We ran DFT-PBEsol on the neutral Ba vacancy (Vac_{Ba}) (12-fold site) in barium vanadium oxide (Ba2V2O5) (space group P4/mmm, no. 123) (36 atoms per supercell, pure elements as reference) (remark: doubtful: the cells may be in different spin or electronic states, so their differences needn't come from the stated change) and found that its formation enthalpy is 4.07 eV. We ran DFT-HSE06 on Ti substituting for In in Li2InAlSe4 (space group I-42m) (1 in 4) (remark: doubtful: it includes the strain energy of another functional's geometry) and found that its substitutional energy is -1.02 eV. When the Ag-Cu-In compound Ag4CuIn (space group Amm2, no. 38) is calculated with PET-MAD-S 1.6 (machine-learned potential), the formation energy is 0.07 eV per atom. When a (1 0 0) slab of yttrium scandium germanide (Y2ScGe2) (space group P4/mbm, no. 127) (3.6 Å thick layer) is calculated with DFT-PBEsol, the surface formation energy is 1.67 J/m². When a (1 1 0) slab of Zr-Ir-Zn compound ZrIr2Zn (space group Fm-3m, no. 225) (6.6 Å thick layer) is calculated with DFT-HSE06 (remark: doubtful), the electronic DOS in a window of about ±0.2 eV centered on the Fermi energy is 0.407 states/eV per atom. When a (0 1 0) slab of hafnium titanium germanide (HfTiGe4) (space group Amm2, no. 38) (5.6 Å thick layer) is calculated with vdW-DF2 (remark: doubtful: the cells may differ in a second way, such as a distortion that only some of them made, so their differences needn't come from the stated change), the WF is 4.69 eV. When Cd at the Nb position (Cd_{Nb}) in fergusonite LaNbO4 (1 out of 4) is calculated with DFT-HSE06 (remark: doubtful: it includes the strain energy of another functional's geometry), the substitutional energy is 12.93 eV. When a (0 0 1) slab of gadolinium sulfide (GdS2) (space group P21/c, no. 14) (11.6 Å thick layer) is calculated with DFT-PBEsol, the surface formation energy is 0.91 J/m². When a (0 1 0) slab of potassium lithium hafnium selenide (K2Li2HfSe4) (space group C2/m, no. 12) (8.0 Å thick layer) is calculated with DFT-r2SCAN, the E_vac − E_CBM is 2.37 eV. We ran rev-vdW-DF2 on a (0 0 1) slab of strontium aluminum oxide (Sr2AlO4) (space group I4/mmm, no. 139) (18.7 Å thick layer) (remark: doubtful: it includes the strain energy of another functional's geometry) and found that its surface formation energy is 0.76 J/m². We ran DFT-r2SCAN on Si at the In position (Si_{In}) (site 3 of 4) in In4AlP4As (space group Imm2, no. 44) (1 out of 20) and found that its computed maximum gap around the Fermi energy is 1.220 eV and its computed electronic gap between occupied and empty levels is 0.000 eV. When the (110) surface of RuIr (space group I41/amd) (6.7 Å film) is calculated with MS-PBEl, the computed electronic band gap is 0.00 eV. When BiSbSTe2 (space group Cm) is calculated with rSCAN (remark: doubtful: it includes the strain energy of another functional's geometry), the formation energy is -0.20 eV per atom. When the Ta-Ti-Sn-Pb compound Ta2Ti4SnPb (space group C2, no. 5) is calculated with DFT-r2SCAN, the theoretical density is 9.932 g/cm³, the average nearest-neighbor distance ⟨d_NN⟩ is 2.701 Å, the lattice parameter along the a axis is 12.91 Å, the b is 7.422 Å, the c is 7.541 Å and the cell angle beta (conventional cell) is 125.5 °. When a neutral Cs vacancy (6-fold site) in Cs3CoH6 (space group Fm-3m) (30-atom cell, from the pure elements) is calculated with DFT-r2SCAN, the formation enthalpy is 1.43 eV. When the neutral Y vacancy (V_{Y}) in K2YSbTe4 (space group P2/m, no. 10) (32-atom simulation cell) is calculated with BLYP (remark: doubtful: the moment doesn't fit the electron count, so bands are partly filled on this k-mesh), the net spin magnetisation per cell is 2.042 μB and the largest atomic spin magnetic moment is 0.200 μB. When Ta7Mo (space group R-3m) is calculated with EAM (force field) (remark: without LO-TO splitting), the highest Γ-point phonon frequency is 181 cm-1. When a (11-20) slab of Ca-Ag-Zn-Ga compound Ca4Ag2ZnGa (space group R-3m, no. 166) (12.8 Å thick layer) is calculated with GAM (remark: doubtful: it includes the strain energy of another functional's geometry), the surface formation energy is 0.69 J/m². We ran WC on a neutral Ca vacancy (site 2 of 2) in CaF2 (space group P-62m) (27-atom cell, F-rich) (remark: doubtful: it includes the strain energy of another functional's geometry) and found that its formation enthalpy is 0.91 eV. When a thin film exposing the (110) face of Pd-Au-Bi compound Pd2AuBi (approx. thickness 9 Å, Cu instead of the outermost Au) is calculated with DFT-HSE06, the WF is 4.54 eV. We ran TM on palladium nickel antimonide (PdNiSb) (space group F-43m, no. 216) (remark: doubtful: it includes the strain energy of another functional's geometry) and found that its formation energy is -0.24 eV per atom. We ran SOGGA on a (1 1 1) slab of W-Ir compound WIr3 (space group Pm-3m, no. 221) (8.9 Å thick layer) and found that its WF is 5.39 eV. We ran SG4 on the neutral Cd vacancy (V_{Cd}) (next to 2 S and 2 Se) in Cd3Zn2S3Se2 (space group Imm2, no. 44) (30 atoms per supercell, pure elements as reference) (remark: doubtful: it includes the strain energy of another functional's geometry) and found that its formation enthalpy is 2.98 eV. When tetragonal Heusler Rh2CoSb is calculated with DFT-r2SCAN, the lattice parameter along the a axis is 4.028 Å, the c is 7.182 Å, the theoretical density is 11.02 g/cm³, the average nearest-neighbor distance ⟨d_NN⟩ is 2.698 Å and the closest atom–atom distance is 2.698 Å. In experiments on Rh2CoSb (I4/mmm), a = 4.039, c = 7.105 Å (tetragonal D022 Heusler, single crystal, diffraction). We ran DFT-HSE06 on V substituting for Zr in Zr3Mo3N4 (space group R32) (1 in 12) and found that its electronic DOS in a window of about ±0.4 eV centered on the Fermi energy is 0.382 states/eV per atom. We ran HSE06+D3(BJ) on an atomically thin sheet of BiIn3Sb2Te9 (space group Cm, no. 8) (1 monolayer) (remark: doubtful) and found that its E_vac − E_CBM is 4.76 eV. We ran BEEF-vdW on a (0 0 1) slab of potassium thallium vanadium selenide (K2TlVSe4) (space group I-42m, no. 121) (15.3 Å thick layer) and found that its E_vac − E_CBM is 4.61 eV. When the (110) surface of SrHN (space group I4mm) (10.6 Å film) is calculated with HLE17, the E_vac − E_CBM is 1.38 eV. When Ni2AsSe2 (space group P63/mmc, no. 194) is calculated with r2SCAN+D3(BJ), the atomic volume is 16.5 Å³ per atom. When a (11-20) slab of hafnium zirconium niobium nitride (Hf2ZrNbN3) (space group R3m, no. 160) (6.3 Å thick layer) is calculated with DFT-PBEsol, the WF is 3.45 eV. We ran rev-vdW-DF2 on a thin film exposing the (110) face of iron silicide (FeSi) (approx. thickness 14 Å, Os instead of the outermost Fe) and found that its WF is 4.98 eV. We ran DFT-HSE06 on the (11-20) surface of Cd4ZnS4Te (space group R3m) (4.1 Å film) and found that its computed electronic band gap is 3.12 eV.